DFT results

formula, symmetry, system, method, remark, result, experiment
tetragonal Ba₃LaTi₄O₁₂, #123, "Cs_Ba (site 2 of 3), substitution level 1/6", HSE, doubtful: it includes the strain energy of another functional's geometry, substitutional energy 3.23 eV, -
tetragonal Ti₂IrGe₂(101) surface, #128, 9.6-Å-thick slab, r2SCAN+SOC, -, density of states within about 0.2 eV of the Fermi energy 0.578 states/eV per atom, -
Sc5PSe4, I4/m, "(100) surface, 8.5 Å film", HSE, -, E_vac − EF 2.76 eV, -
monoclinic In₃Ga₃P₅As, #6, "Sn_Ga (site 1 of 3), substitution level 1/6", r²SCAN, doubtful, substitutional energy 1.45 eV, -
trigonal Zr₃S₅Te, #157, "sheet, 3 monolayers", HISS, -, computed band gap Eg 1.76 eV, -
Ir2Si, Fm-3m, "(311) surface, 11.8 Å film", r²SCAN, -, E_vac − EF 4.88 eV, -
monoclinic ZrTi₂Sn₂S₁₀, #12, -, rVV10, -, ΔEf -1.06 eV per atom, -
monoclinic strontium orthogermanate, #14, -, HSE, -, ΔEf -2.58 eV per atom, -
rhombohedral Mg₂TiIn₃S₈, #166, -, HSEsol, -, computed E_gap (HOMO-LUMO) 1.704 eV; largest on-site spin moment 0.867 μ_B, -
tetragonal SrRh₂Sn₂(100) surface, #129, 6.8-Å-thick slab, GGA-PBEsol, -, specific surface energy 1.08 J m⁻², -
monoclinic Ag₄Al₇, #12, -, HSE, -, computed band gap Eg 0.00 eV, -
monoclinic As₂OS₂, #12, -, SOGGA, doubtful: it includes the strain energy of another functional's geometry, ΔEf -0.44 eV per atom, -
tetragonal gadolinium oxytelluride(101) surface, #139, 3.7-Å-thick slab, HSE, -, net magnetization 2.80 μB per atom, -
chalcopyrite ZnSiAs2, I-42d, "Nb substituting for Zn, 6.25% Nb", PBEsol+SOC, -, total magnetic moment per cell 0.999 μ_B; largest on-site spin moment 0.581 μ_B; magnitude of the largest atomic orbital magnetic moment 0.033 μ_B, -
SnGe, R3m, "neutral Ge vacancy (site 1 of 7), 42-atom cell, Sn-rich", rev-vdW-DF2, doubtful: it includes the strain energy of another functional's geometry, defect formation enthalpy ΔHf 1.22 eV, -
orthorhombic MgP₂, #33, -, GGA-PBEsol, -, elastic Debye temperature θD 377.2 K, -
monoclinic ordered PbS₀.₅Se₀.₅, #6, -, r2SCAN+rVV10, -, computed largest energy gap near the Fermi level 0.508 eV; computed E_gap (HOMO-LUMO) 0.508 eV, "PbS0.5Se0.5 (alloy, Fm-3m): band gap 0.33 eV (300 K)"
trigonal CsCaSbBr₆(11-20) surface, #149, 11.0-Å-thick slab, optB88-vdW, doubtful: it includes the strain energy of another functional's geometry, specific surface energy 0.27 J m⁻², -
trigonal NbTi₂Si₃C₆, #156, "Sc_Ti (site 1 of 2), substitution level 1/6", r2SCAN+rVV10, -, density of states within about 0.4 eV of the Fermi energy 0.179 states/eV per atom, -
trigonal In₂AlPAs₂, #156, "V_P (q = 0) (next to 3 Al and 1 In), 48 atoms per supercell, pure elements as reference", HSE, doubtful: it includes the strain energy of another functional's geometry, defect formation enthalpy ΔHf 3.55 eV, -
tetragonal SrZn₃Ga, #107, "V_Ga (q = 0), cell size N_atoms = 25", WC, -, density of states within about 0.4 eV of the Fermi energy 0.438 states/eV per atom, -
Ga4P3Sb, Amm2, -, r²SCAN, -, lattice parameter a 3.973 Å; length of lattice vector b 7.966 Å; lattice constant c 11.26 Å, -
orthorhombic LaZnAl, #44, "Zn_La (q = 0) (site 1 of 2), 24 atoms per supercell, pure elements as reference", GGA-PBEsol, -, defect formation enthalpy ΔHf 1.95 eV, -
hexagonal MgHfPd₂, #194, "Cu_Pd, substitution level 1/16", optB86b-vdW, doubtful: it includes the strain energy of another functional's geometry, substitutional energy 1.04 eV, -